KO3Br (R3m), +3.6% biaxial strain in the (0001) plane, other dimensions held by DFT-LDA -> electron effective mass 0.61 m_e
zinc-blende aluminium arsenide by GW (G₀W₀@LDA) -> computed band gap 1.90 eV [experimental value: band gap = 2.15 eV (zincblende, 300 K, indirect)]
cubic Li3Bi (Fm-3m) by DFT (PBEsol) (remark: without LO-TO splitting) -> highest zone-center phonon 321 cm-1
NbW (Pm-3m), 1 + 1 superlattice by r2SCAN meta-GGA -> electron-phonon coupling constant λ 0.278, electrons' mean free path at 300 K 15.69 nm
zinc-blende SiGe (F-43m) by GW (G₀W₀@PBE) -> computed smallest direct gap 2.573 eV
anatase TiO2 (I41/amd), at 7.5 GPa by GFN1-xTB (tight binding) -> volume 9.6 Å³/atom [experimental value: TiO2 (I41/amd) at ambient pressure: volume = 11.36 Å³/atom (diffraction)]
WC-type TaC (P-6m2) by r2SCAN meta-GGA -> volume 11.5 Å³/atom [experimental value: TaC (Fm-3m): volume = 11.04 Å³/atom (diffraction)]
face-centered cubic palladium, (001) plane strained biaxially by +2.25% by r2SCAN meta-GGA -> resistivity from phonons at 300 K (in the basal plane) 9.551 μΩ cm, resistivity from phonons at 300 K (along c) 10.15 μΩ cm, electron-phonon coupling constant λ 0.425, electrons' mean free path at 300 K 7.417 nm [experimental value: unstrained Pd (Fm-3m): resistivity = 11 μΩ cm (bulk value); unstrained Pd (fcc, Fm-3m): resistivity = 10.8 μΩ cm (273 K)]
NbWMo (I4mm) by r2SCAN meta-GGA -> computed band gap 0.00 eV
CdPbSnSe3 (P3m1), with the lattice vectors of MgPbSnSe3 by DFT (PBEsol) -> density of states within about 0.2 eV of the Fermi level 0.021 states/eV per atom
InAlNSb (R3m) by DFT (PBEsol) -> lowest optical phonon at the zone centre (negative if imaginary) 64.98 cm⁻¹, resistivity from phonons at 300 K (in the basal plane) 37.07 μΩ cm, resistivity from phonons at 300 K (along c) 57.86 μΩ cm, electron-phonon coupling constant λ 0.391, electrons' mean free path at 300 K 9.463 nm
LiCdN (F-43m), with the lattice vectors of LiZnN by B3LYP -> computed smallest direct gap 1.427 eV
CuAl3 (P4/mmm) by DFT (PBEsol) -> resistivity from phonons at 300 K (in the basal plane) 3.579 μΩ cm, resistivity from phonons at 300 K (along c) 5.234 μΩ cm, electron-phonon coupling constant λ 0.331, electrons' mean free path at 300 K 19.30 nm
zinc-blende InSb (F-43m), at 2 GPa by PET-OMAD-S (machine-learned potential) -> longitudinal speed of sound in a polycrystal 3.590 km/s, transverse speed of sound in a polycrystal 1.925 km/s, elastic Debye temperature 199.4 K [experimental value: InSb (F-43m) at ambient pressure: longitudinal speed of sound = 3.7 km/s, transverse speed of sound = 1.91 km/s (293 K); InSb (zincblende, F-43m) at ambient pressure: Debye temperature = 200 K (from elastic constants)]
rutile magnesium difluoride (P42/mnm), at a pressure of 6 GPa by DFT (PBEsol) -> lattice constant a 4.546 Å, lattice constant c 3.017 Å, density 3.319 g/cm³, mean distance to the nearest neighbour 1.945 Å, shortest distance from Mg to its first shell of neighbours 1.945 Å, longest distance from Mg to its first shell of neighbours 1.972 Å [experimental value: MgF2 (P42/mnm) at ambient pressure: density = 3.18 g/cm³ (Irtran-1); MgF2 (tetragonal, P42/mnm) at ambient pressure: a = 4.63, c = 3.05 Å (298 K)]
RbCaAs (P4/nmm) by DFT (PBEsol) -> formation energy -0.85 eV/atom